r2SCAN run on BiSCl (Pnma) finished: effective mass of electrons = 0.60 m0
r2SCAN run on Li1 Mg2 Sc1 Sn2 (P-4m2, no. 115) finished: optical dielectric constant calculated with r2SCAN = 14.21
r2SCAN run on Na1 Nb1 S6 (Cc, no. 9) finished: mass per unit volume = 2.95 g/cc, energy above the lowest-energy combination of other phases = -12 meV per atom, cohesive energy per atom = 3.93 eV/atom
r²SCAN+rVV10 run on Bi1 I2 S2 Sb1 (P21/m, no. 11) finished: lowest optical phonon frequency at Γ = 19 cm^-1, max. Gamma-point phonon frequency (incl. LO/TO splitting) = 326 cm^-1, mean infrared-active phonon frequency = 22 cm^-1
r2SCAN run on chalcopyrite CuInS2 finished: volume per atom = 21.2 Å³/atom [expt.: volume 21.22 Å³/atom (diffraction)]
G₀W₀@r²SCAN run on Cs1 F2 Nb1 O2 (P31m, no. 157) finished: calculated minimum direct gap minus fundamental gap from G0W0, excluding exciton binding = 0.66 eV
HSE06 run on Cl4 Nb2 Se3 (P1, no. 1) finished: calculated bandgap energy = 2.14 eV
HSE06 run on N3 Na1 Si2 (Cmc21, no. 36) finished: calculated bandgap energy = 5.77 eV
r²SCAN+rVV10 run on D022 TaPt3 (I4/mmm, no. 139) finished: formation energy from the elements = -0.76 eV/atom
an optimally tuned hybrid (PBE-based) run on As2 Ba1 Rb4 Se1 (I4/mcm, no. 140) finished: tuned fraction of short-range exact exchange = 27.5 %, WF spread Ω for the orbital used to tune the hybrid = 3.68 Å²
r2SCAN run on O8 Rb1 S2 Sc1 (P-3, no. 147) finished: calculated smallest direct band-gap energy Eg,dir = 5.31 eV
a calculation of effective masses (r²SCAN on HSE06+D3's structure, without spin-orbit coupling) run on SnS (C2/m) finished: ⟨mh*⟩ = 0.26 m0, DOS effective mass of electrons mde = 0.36 m0, minimum directional electron effective mass = 0.08 m0, m*e along the heaviest axis = 0.86 m0, interband spacing to the next-higher band at the electron band edge = 2.54 eV, DOS effective mass md* for holes = 0.47 m0 [expt.: SnS (orthorhombic, Pnma): hole mass 0.95 m_e (density-of-states), electron mass 0.45 m_e (density-of-states)]
r2SCAN run on Cd1 Hg1 Rh1 (I4/mmm, no. 139) finished: volume per atom = 21.0 Å³/atom
r²SCAN+rVV10 run on Al1 Cs1 Te2 (C2/c, no. 15) finished: formation energy from the elements = -1.00 eV/atom
PBEsol, at 300 K with vibrations run on N2 Ta1 Zr1 (P63/mmc, no. 194) finished: mean atomic volume at room temperature from the PBEsol functional with lattice vibrations = 11.13 Å³/atom
r²SCAN+rVV10 run on Ag1 I1 (P63/mmc, no. 194) finished: formation energy from the elements = -0.25 eV/atom [expt.: Ag1 I1 (phase not stated): formation enthalpy -62.3 kJ/mol (298 K)]